DFT results

Calculations on CuNi2S4 (space group Fd-3m) with PBE yield a calculated bandgap of 0.00 eV. Calculations on BaPbBr4 (space group P4/mmm) with r2SCAN+rVV10 yield a cell volume per atom of 35.0 A^3/atom. With r²SCAN, we obtain for Ta5Co8Ga3 (space group Pm-3m) a density of 12.28 g/cm³, an energy relative to the most stable decomposition products of 41 meV atom⁻¹, an energy of cohesion of 5.67 eV atom⁻¹ and a N(E_F) of 0.36 per eV per atom. Calculations on Sn3Ir2Se3 (space group R-3) with PBE yield a ΔE_f of -0.37 eV atom⁻¹. With r2SCAN+rVV10, we obtain for MnSb2 (space group P43212) a density of 5.89 g/cm³ and an energy of cohesion of 2.94 eV atom⁻¹. Calculations on KAgSe (space group P4/nmm) with PBEsol yield a cell volume per atom of 25.1 A^3/atom. Experiment gives KAgSe (P4/nmm) a volume of 25.84 Å³/atom (diffraction). With r2SCAN+rVV10, we obtain for ordered Mg0.5Cd0.5Te0.25S0.75 (space group Pmc21) a cell volume per atom of 25.9 A^3/atom. Calculations on Li7Al (space group Fm-3m) with PBE yield a cell volume per atom of 17.9 A^3/atom. Calculations on Cu3AuBe2 (space group C2221) with r²SCAN yield a compression modulus of 154 GPa. With r²SCAN, we obtain for Li6MgMoO6F2 (space group Fm-3m) a ΔE_f of -2.58 eV atom⁻¹. With r2SCAN+rVV10, we obtain for Rb2Zn3GeSb4 (space group C222) a cell volume per atom of 29.2 A^3/atom. With DD-r2SCANH with spin-orbit coupling, we obtain for CaBi2Se4 (space group R-3m) a minimum direct energy gap less the fundamental gap with the dielectric-dependent hybrid DD-r²SCANH of 0.00 eV. Calculations on TlNO2 (space group P31) with PBEsol yield a cell volume per atom of 18.7 A^3/atom. With HSE06, we obtain for Zr2IBr3 (space group Pm) a calculated smallest direct band-gap energy E_g,dir of 0.64 eV. Calculations on LaTiN2 (space group Pmmn) with r²SCAN yield a ΔE_f of -1.72 eV atom⁻¹. With r2SCAN+rVV10, we obtain for Ti2Te2Se (space group R-3m) a cell volume per atom of 23.4 A^3/atom.